compound & symmetry & system & functional & remark & result & observed \\
\hline
SiO2 & #70 & +1% biaxial strain parallel to (001) & BLYP & - & average electron effective mass 0.65 m_e & SiO2 (amorphous): electron mass 0.5 m_e (film, tunnelling effective mass, thermally grown thin oxide, Fowler-Nordheim tunnelling) \\
NaAg4As2 & #166 & - & PBE+D3(BJ) & - & density of states within about 0.2 eV of the Fermi energy 0.302 states/eV per atom & - \\
MgZnO2 & R3m & -3% biaxial strain in the (0001) plane & PBE & - & unit-cell parameter a 3.172 Å; length of lattice vector c 16.24 Å; density 4.282 g/cm3; average distance from each atom to its closest neighbor 1.967 Å; shortest bond length from Zn to its first coordination sphere 1.985 Å; longest Zn–X distance (X = first-shell neighbor) 1.988 Å & - \\
Na2O & #224 & - & vdW-DF-C09 & - & volume 21 Å^3/atom & Na2O (Fm-3m): volume 14.25 Å³/atom (diffraction) \\
Ga3AsSb2 & I-4m2 & - & r2SCAN+D3(BJ)-ATM & - & elastic stiffness constant C33 96.57 GPa; elastic stiffness constant C44 47.93 GPa & - \\
CaCNAs & #160 & - & HSEsol & - & computed direct gap Eg,dir 2.229 eV & - \\
2H-CuInO2 & - & uniaxially strained by +1% along [0001] & PBEsol & doubtful: the gap is so narrow that the bands may be inverted & hole effective mass mh* harmonically averaged over directions 2.708 m_e & - \\
CaCdF4 & #123 & -1.6% biaxial strain parallel to (100) & LDA & doubtful; without LO-TO splitting & top zone-centre optical mode 420 1/cm & - \\
Al2NP & #156 & - & r²SCAN & - & compression modulus 122 GPa & - \\
CoAuSn8 & #21 & - & PBEsol & - & volume 24 Å^3/atom & - \\
ordered Cd0.5Zn0.5F2 & - & isolated sheet & PBEsol & - & electron affinity (EA) 4.8 eV & - \\
La2ZnTi3O10 & #119 & - & MACE-MPA-0 (machine-learned potential) & - & volume 13 Å^3/atom & - \\
Cu2O & #224 & +3% [111] uniaxial strain, lateral dimensions fixed & rigid-ion Morse (force field) & - & strain energy per atom 4.841 meV atom⁻¹; uniaxial stress (tension positive) 3.916 GPa & - \\
Ga3PAs2 & #119 & - & PET-OMAD-S (machine-learned potential) & - & Voigt–Reuss–Hill shear modulus 38.65 GPa; Young's modulus (Voigt–Reuss–Hill average) 97.62 GPa; elastic stiffness constant C11 129.8 GPa; elastic stiffness constant C12 25.76 GPa; elastic stiffness constant C13 50.92 GPa; elastic stiffness constant C33 102.3 GPa & - \\
Mn2FePtZn4 & Pmmm & - & PBE & - & computed energy band gap 0.0 eV & - \\
ordered Sn0.125Si0.875 & #38 & - & LAK & - & volume 22 Å^3/atom & - \\
Ge3As4 & I-43d & -0.8% biaxial strain in the (001) plane & PBEsol & without LO-TO splitting & top zone-centre optical mode 262 1/cm & - \\
GaAlB2Sb4 & #25 & - & rVV10 & - & density 4.707 g/cm3; average distance from each atom to its closest neighbor 2.291 Å; unit-cell parameter a 4.079 Å; b 7.110 Å; length of lattice vector c 7.365 Å; mean first-shell distance at the Sb site 2.239 Å & - \\
Li4SrSe2Br2 & #123 & uniaxially strained by +1.5% along [110] & HSE06@PBE & - & computed energy band gap 3.7 eV & - \\
YCo3B2 & #191 & - & LDA & - & density of states within about 0.2 eV of the Fermi energy 0.574 states/eV per atom & - \\
RuP2 & #58 & keeping the FeP2 lattice & PBEsol & - & Voigt–Reuss–Hill shear modulus 180.3 GPa; Young's modulus (Voigt–Reuss–Hill average) 468.6 GPa; Poisson's ratio from the Hill-averaged bulk and shear moduli 0.299; isotropic aggregate VP 9.258 km s⁻¹; transverse elastic wave velocity in the polycrystal 4.955 km s⁻¹; elastic Debye temperature θD 714.1 K & - \\
YSc2AlN4 & P2/m & - & r²SCAN & - & volume 12 Å^3/atom & - \\
Cd2Zr2P3Cl3 & #12 & uniaxially strained by +2% along [001] & PBE+D3(BJ) & - & strain energy per atom 2.032 meV atom⁻¹; uniaxial stress (tension positive) 1.472 GPa & - \\
As2O5 & #43 & -1.2% biaxial strain parallel to (100) & LDA & - & volume 14 Å^3/atom & unstrained As2O5 (P212121): volume 12.07 Å³/atom (diffraction) \\